First-principles data

CuZn2AlSe4 in I-4; r2SCAN+rVV10; volume per atom 22 Å³/atom
HfSnO4 in Cmmm; r2SCAN+rVV10; formation energy from the elements -2.9 eV atom⁻¹
Sc3TlB in Pm-3m; LDA; volume per atom 19 Å³/atom; vs experiment: volume 18.47 Å³/atom (diffraction)
LaMg5Zn2 in Immm; r2SCAN; magnetic moment per atom 0.0 μB per atom
palmierite-type Sr3(PO4)2; HSE06; calculated band gap 7.5 eV
Cs6CdSe4 in P6_3mc; r2SCAN; high-frequency dielectric constant ε∞ (r2SCAN) 3.83
AlTaO4 in Pbcn, (010) surface, slab: large; the study of adsorption in HSE06+D4 (starting from r2SCAN's structures); E_ads of OH (HSE06+D4) 1.63 eV
ZrTaN in P4/nmm; r2SCAN; total density of states (TDOS) at EF 0.465 per eV per atom
VGa15Bi8P8 in C2; r2SCAN+rVV10; calculated density 6.25 g/cm³; decomposition energy ΔEd (compound minus competing phases) 119 meV atom⁻¹; atomization energy per atom 3.27 eV atom⁻¹
CuHg2AlS4 in I-4, Na interstitial; a hydrogen-like model (on r2SCAN's band mass) (remark: a hydrogen-like estimate); depth of the donor charge transition level from the CBM 0.01 eV; distance of the deepest charge transition level from the closer band edge 0.01 eV
CrGeTe3 in R-3, scheme: MBD-FI, parts: layers; HSE06+TS (on r2SCAN+rVV10's structures); HSE06+TS exfoliation energy 20.7 meV/Å²
MgZn7O8 in Cm; r2SCAN; formation energy from the elements -1.8 eV atom⁻¹